Simulation summary

| compound | symmetry | method | V/N [Å³/atom] | lab value |
|---|---|---|---|---|
| Zr3Sn | P63/mmc | r²SCAN | 22.3 | Zr3Sn (Pm-3n): volume 22.31 Å³/atom (diffraction) |